Computed values

When La₂P (space group Pnnm) is calculated with PET-OMat-S (machine-learned potential), the isotropic shear modulus μ (Hill approximation) is 17.22 GPa, the aggregate Young's modulus Y (VRH) is 45.51 GPa, the νH is 0.321, the polycrystalline longitudinal elastic wave velocity vl is 3.570 km s⁻¹, the transverse elastic wave velocity in the polycrystal is 1.831 km s⁻¹ and the Debye temperature from elastic wave velocities is 189.8 K.

When AgAuSn₈ (space group C222) (-2% (100) biaxial strain) is calculated with r2SCAN, the d_max from Au to its first coordination shell is 2.899 Å and the strain perpendicular to the (100) plane is 2.590 %.

When PtIn₂ (space group Fm3̄m) (+1.5% [110] uniaxial strain) is calculated with WC+SOC, the DOS within ~0.2 eV of EF is 0.390 states/eV per atom and the ⟨vF⟩ is 10.79 10⁵ m/s.

When Ga₄P₃Sb (space group I4̄2m) is calculated with r2SCAN, the cell volume per atom is 22 Å3/atom.

When BeCdGe₂As₄ (space group I4̄) is calculated with r2SCAN, the enthalpy of formation is -0.2 eV per atom.

We ran GW (G0W0@HSE06) on BeZn3S3Te (space group P3m1) and found that its calculated Eg is 1.9 eV.

We ran PBEsol on HfMo5 (space group P4/mmm) and found that its DOS within ~0.2 eV of EF is 0.536 states/eV per atom, its isotropic shear modulus μ (Hill approximation) is 106.2 GPa, its aggregate Young's modulus Y (VRH) is 277.2 GPa, its c11 is 431.5 GPa, its c12 is 148.5 GPa and its c13 is 148.8 GPa.

We ran PBEsol on Cu₂CdHfSe₂Te₂ (space group Fmm2) ((001)-plane biaxial strain: +1%, cell clamped out of plane) (remark: doubtful) and found that its mean electronic dielectric constant ε∞ is 10.73 and its zero-frequency electronic refractive index (directional average) is 3.276.

We ran GFN1-xTB (tight binding) on Si₅C (space group P3m1) (under 4 GPa pressure) and found that its cell volume per atom is 18 Å3/atom.

We ran EAM (force field) on PtFe₃ (space group R3̄m) (remark: without LO-TO splitting) and found that its top zone-centre optical mode is 261 1/cm.

We ran r2SCAN on Na₂Au₂Ba₂TeSe₃ (space group P1) and found that its cell volume per atom is 32 Å3/atom.

We ran PBEsol on AgYTe2 (space group R3m) and found that its harmonic mean of the directional hole effective masses is 0.358 m_0, its c11 is 40.34 GPa, its c12 is 25.73 GPa, its c13 is 12.50 GPa and its c33 is 24.37 GPa.

We ran PBEsol on SbAsN₆ (space group R3) (+1.5% [112̄0] uniaxial strain) and found that its cell volume per atom is 12 Å3/atom.

We ran PET-MAD-S 1.6 (machine-learned potential) on wurtzite ZnTe (space group P63mc) and found that its cell volume per atom is 29 Å3/atom. In experiments on it, the volume is 27.59 Å³/atom (diffraction).

When Nb₂Mo (space group Cmcm) is calculated with HSEsol+SOC, the cell volume per atom is 17 Å3/atom.

We ran r2SCAN on BaRh₂Ga (space group R3̄m) (remark: doubtful) and found that its ωp ∥ c is 1.703 eV.

When Fe₅Ga (space group C2/m) is calculated with PET-OMat-S (machine-learned potential), the lowest Γ-point phonon frequency excluding acoustic modes (imaginary reported as negative) is 130.8 1/cm.

When MgSnBr₆ (space group R3̄) is calculated with HISS+SOC, the cell volume per atom is 29 Å3/atom.

We ran LDA on Cd₂MgS₂Te (space group P3m1) and found that its cell volume per atom is 26 Å3/atom.

When CaIn₃Al (space group I4mm) (under 2 GPa pressure) is calculated with PBEsol+D3(BJ), the DOS within ~0.2 eV of EF is 0.269 states/eV per atom.

We ran r2SCAN on Ca₃Ag₂Si (space group P4/mmm) and found that its enthalpy of formation is -0.3 eV per atom.

We ran LDA on V₃Ru (space group Immm) and found that its DOS within ~0.2 eV of EF is 0.668 states/eV per atom and its ⟨vF⟩ is 4.349 10⁵ m/s.

When HfTa₂Nb₂ (space group C2/m) is calculated with PBEsol, the Debye temperature from elastic wave velocities is 237.1 K.

When ZnGeO₃ (zinc metagermanate) (space group Amm2) is calculated with r2SCAN, the cell volume per atom is 14 Å3/atom.

We ran PBEsol on La₆N₂Se₃S (space group C2) and found that its bulk modulus K is 90 GPa.

When HgGa4Sb4Te (space group R3m) (+2% uniaxial strain along [11-20]) is calculated with r2SCAN, the strain energy is 2.677 meV/atom and the axial stress under uniaxial loading (tensile positive) is 1.406 GPa.

We ran rVV10 on TiGeS₂Se₂ (space group C2/m) (in the SiGeS₂Se₂ lattice) and found that its DOS within ~0.2 eV of EF is 0.273 states/eV per atom.

We ran r2SCAN on CdInGaSe2Te2 (space group C2) (-1.2% uniaxial strain along [001]) and found that its static εr is 11.

When Na₂AcLuS₄ (space group P2/m) (in the Na₂AcLuSe₄ lattice) is calculated with r2SCAN, the calculated minimum direct band gap is 3.107 eV.

We ran PBEsol on gamma-Si3N4 (space group Fd-3m) (+2% biaxial strain in the (111) plane) and found that its lowest Γ-point phonon frequency excluding acoustic modes (imaginary reported as negative) is 296.6 1/cm.

We ran HSE06 on Cs₂PdF₆ (space group P3̄m1) and found that its enthalpy of formation is -2.2 eV per atom.

When KLuO₂ (space group R3m) is calculated with RS-DDH, the calculated minimum direct band gap is 6.260 eV.